{"formula": "wurtz-stannite Ag2CdSiS4", "case": "point defect Se_S (site 1 of 3), 1 in 16", "xc": "HSE06", "calculated widest DOS gap near the Fermi level EF [eV]": 2.120, "calculated HOMO-LUMO gap [eV]": 2.120, "observed": "undoped Ag2CdSiS4 (Pmn21): band gap 2.56 eV (powder, diffuse reflectance)"}
{"formula": "stannite Cu2CdSnTe4", "case": "point defect Sr_Cd, 1 in 4", "xc": "r2SCAN+SOC", "remark": "doubtful: it includes the strain energy of another functional's geometry", "ΔE_sub [eV]": -1.68}
{"formula": "Mn2ZnC", "sg": "R3m", "case": "(11-20) surface, 8.4 Å film", "xc": "MACE-MPA-0 (machine-learned potential)", "γ_surf [J/m²]": 2.05}
{"formula": "BaSrCrNbO6", "sg": "No. 216", "xc": "PBEsol+SOC", "remark": "not the ground state", "maximum spin magnetic moment on a single atom [μB]": 2.645, "highest atom-resolved orbital moment mL in absolute value [μB]": 0.037}
{"formula": "ScCuGe", "sg": "P-62m", "case": "(10-10) surface, 16.7 Å film", "xc": "HISS", "near-Fermi-level density of states (DOS, window half-width ≈ 0.2 eV) [states/eV per atom]": 0.113}
{"formula": "Ba3Si2As4", "sg": "C2/c", "case": "(001) surface, 12.9 Å film", "xc": "HSE06", "EA [eV]": 2.69}
{"formula": "Mo3WRu10Cu2", "sg": "No. 44", "xc": "PET-OMAD-S (machine-learned potential)", "Voigt–Reuss–Hill shear modulus [GPa]": 126.6, "Hill-averaged Young's modulus [GPa]": 330.9, "highest Gamma-point phonon wavenumber of the calculated cell [cm^-1]": 262.8, "ΔH_mix relative to W2Ru5Cu (Amm2) and Mo2Ru5Cu (Amm2) [meV/atom]": 0.279, "Poisson's ratio (Voigt–Reuss–Hill average)": 0.307, "isotropic aggregate VP [km s⁻¹]": 6.074}
{"formula": "SrHgAs2O7", "sg": "No. 2", "xc": "HSE06", "calculated widest DOS gap near the Fermi level EF [eV]": 3.212, "calculated HOMO-LUMO gap [eV]": 3.212}
{"formula": "V3PO7", "sg": "No. 160", "case": "(11-20) surface, 8.0 Å film", "xc": "r2SCAN+D3(BJ)-ATM", "maximum spin magnetic moment on a single atom [μB]": 1.641}
{"formula": "Ta3W2N5", "sg": "No. 187", "case": "neutral point defect V_N (site 2 of 3), 40-atom cell", "xc": "r²SCAN", "near-Fermi-level density of states (DOS, window half-width ≈ 0.4 eV) [states/eV per atom]": 0.300}
{"formula": "CoIn8", "sg": "P31m", "case": "Pb substituting for In (next to 9 In), 1 in 24", "xc": "vdW-DF-cx", "remark": "doubtful: it includes the strain energy of another functional's geometry", "ΔE_sub [eV]": 0.14}
{"formula": "α-alumina", "case": "point defect Pt_Al, 1 in 16", "xc": "LDA+U", "net μ_spin per cell [μB]": 1, "maximum spin magnetic moment on a single atom [μB]": 0.562}
{"formula": "MgHgZn4Te6", "sg": "Cm", "case": "neutral Cu interstitial, 36-atom cell, from the pure elements", "xc": "HSE06", "remark": "doubtful: it includes the strain energy of another functional's geometry", "defect formation enthalpy ΔHf [eV]": 1.96}
{"formula": "NbGeAs", "sg": "P4/nmm", "case": "(100) surface, 10.7 Å film", "xc": "LDA", "remark": "doubtful: it includes the strain energy of another functional's geometry", "γ_surf [J/m²]": 1.82}
{"formula": "In3NAsSb", "sg": "No. 44", "xc": "AM05", "near-Fermi-level density of states (DOS, window half-width ≈ 0.4 eV) [states/eV per atom]": 0.211}
{"formula": "BaPdO3", "sg": "No. 186", "xc": "mBEEF", "remark": "doubtful", "direction-averaged hole mass mh (harmonic mean) [mₑ]": 3.505}